GaInSe2, atomically thin sheet, +0.8% in-plane uniaxial strain perpendicular to the shortest lattice vector; PET-OMat-S (machine-learned potential); lowest q = 0 optical phonon frequency ν_opt (minus sign if imaginary): 41.01 1/cm
In8P7As (R3); MACE-MPA-0 (machine-learned potential); lowest q = 0 optical phonon frequency ν_opt (minus sign if imaginary): 53.88 1/cm
β-GaSe, (0001) in-plane biaxial strain of +0.8%; PET-OMat-S+D3(BJ) (machine-learned potential); lowest q = 0 optical phonon frequency ν_opt (minus sign if imaginary): 18.46 1/cm
TaKO3 (Pm-3m), (111) in-plane biaxial strain of +2.4%; DFT (r2SCAN); lowest q = 0 optical phonon frequency ν_opt (minus sign if imaginary): -129.6 1/cm
BaSrF4 (P4/mmm); DFT (PBE); lowest q = 0 optical phonon frequency ν_opt (minus sign if imaginary): 101.9 1/cm; mean clamped-ion dielectric constant: 2.286; directionally averaged long-wavelength refractive index: 1.512; extraordinary minus ordinary refractive index: 0.002
AlGaY6N8 (C2/m); PET-MAD-S 1.6+D3(BJ) (machine-learned potential); lowest q = 0 optical phonon frequency ν_opt (minus sign if imaginary): 11.49 1/cm
Na3LiS4 (P-6m2), -3% uniaxial strain along [0001], other dimensions held; DFT (PBEsol); lowest q = 0 optical phonon frequency ν_opt (minus sign if imaginary): -66.29 1/cm
Al4P3N (P-43m); DFT (PBE); lowest q = 0 optical phonon frequency ν_opt (minus sign if imaginary): 154.6 1/cm; extraordinary minus ordinary refractive index: 0.000
Pt5Ni3 (Cmm2); MACE-MPA-0 (machine-learned potential); lowest q = 0 optical phonon frequency ν_opt (minus sign if imaginary): 74.45 1/cm
HfSi5N8 (Pm); SevenNet-0 (machine-learned potential); lowest q = 0 optical phonon frequency ν_opt (minus sign if imaginary): 64.92 1/cm
rock-salt AgCl, under uniaxial strain of -0.8% in the [001] direction; DFT (PBE); lowest q = 0 optical phonon frequency ν_opt (minus sign if imaginary): 88.19 1/cm; mean clamped-ion dielectric constant: 4.950; directionally averaged long-wavelength refractive index: 2.225; extraordinary minus ordinary refractive index: 0.020 [expt.: unstrained AgCl (Fm-3m): electronic permittivity 4, refractive index 2]
1T-PtSe2 (P-3m1), (0001) in-plane biaxial strain of -3%; PBE+D3(BJ); lowest q = 0 optical phonon frequency ν_opt (minus sign if imaginary): 165.4 1/cm
PtCoFe2B4 (Pm); PET-OMat-S (machine-learned potential); lowest q = 0 optical phonon frequency ν_opt (minus sign if imaginary): 126.2 1/cm
β-CuCl, under uniaxial strain of +0.8% in the [1-100] direction; GFN1-xTB (tight binding); lowest q = 0 optical phonon frequency ν_opt (minus sign if imaginary): 50.68 1/cm
LiAgClBr (P4/mmm), -1.2% biaxial strain in the (100) plane; PBE+D3; lowest q = 0 optical phonon frequency ν_opt (minus sign if imaginary): -105.8 1/cm
elpasolite LaLiCs2Cl6, external pressure of 4 GPa; DFT (PBE); lowest q = 0 optical phonon frequency ν_opt (minus sign if imaginary): 20.43 1/cm; mean clamped-ion dielectric constant: 3.134
vacancy-ordered double perovskite Cs2TeCl6, (001) in-plane biaxial strain of +1%; DFT (PBEsol); lowest q = 0 optical phonon frequency ν_opt (minus sign if imaginary): 37.69 1/cm; mean clamped-ion dielectric constant: 3.348; directionally averaged long-wavelength refractive index: 1.830; extraordinary minus ordinary refractive index: 0.001
CrCa2O2Cl2 (I4/mmm); SevenNet-0 (machine-learned potential) (remark: not the ground state); lowest q = 0 optical phonon frequency ν_opt (minus sign if imaginary): -51.04 1/cm
Al4P2AsSb (Cm); GFN1-xTB (tight binding); lowest q = 0 optical phonon frequency ν_opt (minus sign if imaginary): 16.15 1/cm
InAgO (P4222); MACE-MPA-0 (machine-learned potential); lowest q = 0 optical phonon frequency ν_opt (minus sign if imaginary): -80.17 1/cm
Ba2Ge2O5S (Pmm2); MACE-MPA-0 (machine-learned potential); lowest q = 0 optical phonon frequency ν_opt (minus sign if imaginary): -232.7 1/cm
WS2, atomically thin sheet, both in-plane lattice constants changed by +2%; SevenNet-0+D3(BJ) (machine-learned potential); lowest q = 0 optical phonon frequency ν_opt (minus sign if imaginary): 208.6 1/cm
CrNbO4 (Cmcm); SevenNet-0 (machine-learned potential); lowest q = 0 optical phonon frequency ν_opt (minus sign if imaginary): 111.5 1/cm
CuCdPdLa (F-43m); SevenNet-0 (machine-learned potential); lowest q = 0 optical phonon frequency ν_opt (minus sign if imaginary): 23.13 1/cm
NbAlPb2O6 (P4/mmm), (001) in-plane biaxial strain of +2%; DFT (PBE); lowest q = 0 optical phonon frequency ν_opt (minus sign if imaginary): -177.3 1/cm
rock-salt TiC (Fm-3m), (111) in-plane biaxial strain of +1%; PET-OMat-S (machine-learned potential); lowest q = 0 optical phonon frequency ν_opt (minus sign if imaginary): 448.8 1/cm
MoTe2, atomically thin sheet, both in-plane lattice constants changed by +2%; DFT (LDA); lowest q = 0 optical phonon frequency ν_opt (minus sign if imaginary): 118.9 1/cm
α-Si3N4, (10-10) in-plane biaxial strain of -0.5%; DFT (PBEsol); lowest q = 0 optical phonon frequency ν_opt (minus sign if imaginary): 189.4 1/cm; mean clamped-ion dielectric constant: 4.322 [expt.: unstrained Si3N4 (phase not stated): electronic permittivity 4]
anti-CdCl2-type Cs2O, (0001) plane strained biaxially by +2.4%, remaining dimensions unchanged; PET-MAD-S 1.6 (machine-learned potential) (remark: doubtful: it relaxed to a cell whose proportions differ from the given one's by over 8%); lowest q = 0 optical phonon frequency ν_opt (minus sign if imaginary): 52.45 1/cm
Sn5CdO6 (Cm); MACE-MPA-0+D3(BJ) (machine-learned potential); lowest q = 0 optical phonon frequency ν_opt (minus sign if imaginary): 44.11 1/cm
Zn3HgS4 (Pm), (010) in-plane biaxial strain of +3%; DFT (PBEsol); lowest q = 0 optical phonon frequency ν_opt (minus sign if imaginary): 35.04 1/cm
AlPS4 (I222), (001) in-plane biaxial strain of +1.6%; MACE-MPA-0+D3(BJ) (machine-learned potential) (remark: doubtful: it relaxed to a cell whose proportions differ from the given one's by over 8%); lowest q = 0 optical phonon frequency ν_opt (minus sign if imaginary): 62.77 1/cm